{"compound": "lime (CaO)", "system": "(110) face, 5.1-Å-thick slab", "method": "PBE+D3(BJ)", "ionization potential [eV]": 3.26}
{"compound": "GePd₃Si₃Ti", "space_group": "Pm, No. 6", "method": "PET-OMAD-S (machine-learned potential)", "bulk modulus [GPa]": 143}
{"compound": "Al₃GaN₃P", "space_group": "P3m1, No. 156", "method": "PET-OMAD-S (machine-learned potential)", "lowest optical phonon at the zone centre (negative if imaginary) [cm⁻¹]": 109.9}
{"compound": "LuNaSSe", "space_group": "I4₁md, No. 109", "system": "neutral sulfur on the selenium site, vs. pure elements, 32 atoms/cell", "method": "PBE+rVV10L", "remark": "doubtful: it includes the strain energy of another functional's geometry", "defect formation energy [eV]": -0.48}
{"compound": "PbSSnTe", "space_group": "Cm, No. 8", "system": "(010) face, 6.6-Å-thick slab", "method": "PBE", "surface energy [J/m²]": 0.32}
{"compound": "CHf₂N₅Zr₄", "space_group": "C2/m, No. 12", "method": "PET-MAD-S 1.6 (machine-learned potential)", "energy of formation [eV per atom]": -1.85}
{"compound": "MgO₂Zn", "space_group": "R-3m, No. 166", "system": "neutral zinc vacancy, supercell size: 28 atoms", "method": "WC", "remark": "doubtful: the moment doesn't fit the electron count, so bands are partly filled on this k-mesh", "net spin moment of the cell [μB]": 1.877, "largest spin moment on one atom [μB]": 0.134}
{"compound": "rock-salt LiCl", "space_group": "Fm-3m", "system": "(110) surface, 8.9 Å film", "method": "HSE06@PBE", "calculated smallest direct gap [eV]": 6.256, "measured": "bulk LiCl (NaCl structure, Fm-3m): band gap 9.4 eV"}
{"compound": "C₄Si₃V", "space_group": "P3m1, No. 156", "system": "boron at the carbon position (site 3 of 4), 1 out of 16", "method": "SevenNet-0 (machine-learned potential)", "substitution energy [eV]": 1.45}
{"compound": "PbSb2O6-type strontium metaantimonate", "space_group": "P-31m, No. 162", "system": "neutral lithium interstitial, vs. pure elements, 27 atoms/cell", "method": "PBE", "remark": "doubtful: it includes the strain energy of another functional's geometry", "defect formation energy [eV]": -0.53}
{"compound": "CNY", "space_group": "C2/m, No. 12", "system": "(010) face, 5.6-Å-thick slab", "method": "r2SCAN", "ionization potential [eV]": 2.57}
{"compound": "GaInSe₂", "space_group": "R3m, No. 160", "system": "lead at the indium position, 1 out of 7", "method": "PBE+D3(BJ)", "remark": "doubtful", "net spin moment of the cell [μB]": 0.477, "largest spin moment on one atom [μB]": 0.083}
{"compound": "SiGeC2", "space_group": "P-4m2", "method": "GW (G0W0 from PBE)", "calculated band gap [eV]": 2.22}
{"compound": "rutile tin(IV) oxide", "space_group": "P4₂/mnm, No. 136", "system": "(001) face, 6.4-Å-thick slab", "method": "PBE", "remark": "doubtful: it includes the strain energy of another functional's geometry", "surface energy [J/m²]": 1.63}
{"compound": "AlCu₂InO₄", "space_group": "C2/m, No. 12", "system": "(010) face, 6.1-Å-thick slab", "method": "PBEsol", "surface energy [J/m²]": 0.92}
{"compound": "HfTiO4", "space_group": "I-4m2", "system": "(100) surface, 5.8 Å film", "method": "PBE", "remark": "doubtful: it includes the strain energy of another functional's geometry", "surface energy [J/m²]": 0.74}
{"compound": "Hf3Zr2S3Se7", "space_group": "P3m1", "system": "neutral Zr vacancy (site 1 of 2), 45-atom cell", "method": "r2SCAN+D3(BJ)", "remark": "doubtful: the moment doesn't fit the electron count, so bands are partly filled on this k-mesh", "net spin moment of the cell [μB]": 2.994, "largest spin moment on one atom [μB]": 0.331}
{"compound": "As₂BGa", "space_group": "R3m, No. 160", "system": "(11-20) face, 3.7-Å-thick slab", "method": "RPBE", "ionization potential [eV]": 5.37}
{"compound": "CeFeSi", "space_group": "P4/nmm, No. 129", "system": "(100) face, 4.0-Å-thick slab", "method": "PBEsol", "electron affinity [eV]": 3.10}
{"compound": "sulvanite-type copper tantalum selenide", "method": "r2SCAN", "hole mass (harmonic mean over directions) [m_e]": 0.650}
{"compound": "AlIn₃P₄", "space_group": "I-42m, No. 121", "method": "revPBE+D3(BJ)", "remark": "doubtful: it includes the strain energy of another functional's geometry", "energy of formation [eV per atom]": -0.23}
{"compound": "PtO", "space_group": "P42/mmc", "system": "(101) surface, 5.3 Å film", "method": "r2SCAN", "remark": "doubtful", "work function [eV]": 5.69}
{"compound": "CsSrBr₃ (cesium strontium bromide)", "space_group": "Pnma, No. 62", "system": "(100) face, 8.4-Å-thick slab", "method": "revPBE+D3(BJ)", "calculated band gap [eV]": 4.31}
{"compound": "β-NaFeO2-type zinc germanium dinitride", "method": "PBEsol", "lattice constant a [Å]": 5.459, "lattice constant b [Å]": 6.420, "lattice constant c [Å]": 5.197, "density [g/cm³]": 6.054, "mean distance to the nearest neighbour [Å]": 1.906, "shortest distance between two atoms [Å]": 1.867, "measured": "a = 5.467, b = 6.446, c = 5.191 Å (powder XRD, on the paper's own axes)"}
{"compound": "GePt₂SiTi₂", "space_group": "R3m, No. 160", "system": "neutral germanium vacancy, vs. pure elements, 24 atoms/cell", "method": "PBEsol", "defect formation energy [eV]": 4.01}
{"compound": "Pd4ZnAl", "space_group": "Pmn21", "system": "(100) surface, 6.1 Å film", "method": "PBEsol", "mean distance to the nearest neighbour [Å]": 2.515, "distance between the film's outermost nuclei [Å]": 4.162, "shortest distance between two atoms [Å]": 2.484}
{"compound": "AgBaO₂", "system": "(001)-oriented film, slab thickness of about 9 Å, indexed in the ordered cell, Ba atoms nearest the surface replaced with Mg", "method": "HSEsol", "calculated smallest direct gap [eV]": 1.891}
{"compound": "Cd₃S₄Se₂Zn₃", "space_group": "P3m1, No. 156", "method": "SevenNet-0 (machine-learned potential)", "energy of formation [eV per atom]": -0.68}
{"compound": "AlCsS₂", "space_group": "Fd-3m, No. 227", "method": "PBE", "mean electronic relative permittivity": 3.846, "long-wavelength refractive index (mean over directions)": 1.961, "birefringence (extraordinary less ordinary index)": 0.000}
{"compound": "S₈Sn₃Zr", "space_group": "R-3m, No. 166", "method": "PBEsol", "shear modulus (Hill average) [GPa]": 24.41, "Young's modulus (Hill average) [GPa]": 60.62, "elastic constant C11 [GPa]": 77.94, "elastic constant C12 [GPa]": 22.83}
{"compound": "zinc blende GeSi", "method": "PBEsol", "remark": "doubtful", "energy of mixing from Si and Ge in the Fd-3m structure [meV/atom]": 16.34}
{"compound": "GeS (germanium(II) sulfide)", "system": "neutral sulfur on the germanium site in a sheet, 32-atom simulation cell, Ge-rich chemical potentials", "method": "MACE-MPA-0+D3(BJ) (machine-learned potential)", "defect formation energy [eV]": 1.92}